{"compound": "defect chalcopyrite mercury indium selenide", "lab value": "band gap 1.45 eV", "method": "HSE06", "theoretical energy band gap [eV]": 1.4}
{"compound": "Li₂CdTiO₄", "space_group": "I-4m2", "method": "G0W0 with spin-orbit coupling", "theoretical energy band gap [eV]": 3.5}
{"compound": "β-manganese pyrovanadate", "space_group": "C2/m", "lab value": "band gap 1.75 eV (beta, monoclinic thortveitite-like, powder, UV-vis diffuse reflectance)", "method": "r²SCAN+U", "theoretical energy band gap [eV]": 1.3}
{"compound": "Cs₂Li₂ZrS₄", "space_group": "C222", "method": "DD-r²SCANH with spin-orbit coupling", "theoretical energy band gap [eV]": 5.0}
{"compound": "Al₆Ge₅", "space_group": "R-3c", "method": "DD-r²SCANH with spin-orbit coupling", "theoretical energy band gap [eV]": 0.8}
{"compound": "Li₄SrP₂", "space_group": "R-3m", "method": "HSE06", "theoretical energy band gap [eV]": 1.6}
{"compound": "CuMg2InS4", "space_group": "I-42m", "method": "DD-r²SCANH with spin-orbit coupling", "theoretical energy band gap [eV]": 2.8}
{"compound": "CuAu-I GaAlAs₂", "method": "QSGW", "theoretical energy band gap [eV]": 2.3}
{"compound": "Cd2OTe", "space_group": "I-42d", "method": "r²SCAN", "theoretical energy band gap [eV]": 0.1}
{"compound": "Bi₃ScSe₆", "space_group": "P2₁/m", "method": "G0W0 with spin-orbit coupling", "theoretical energy band gap [eV]": 0.7}
{"compound": "In₁₀Si₂O₁₉", "space_group": "Pm", "method": "HSE06", "theoretical energy band gap [eV]": 2.5}
{"compound": "Ho₃ScO₆", "space_group": "R-3", "method": "HSE06", "remark": "4f levels left out", "theoretical energy band gap [eV]": 6.1}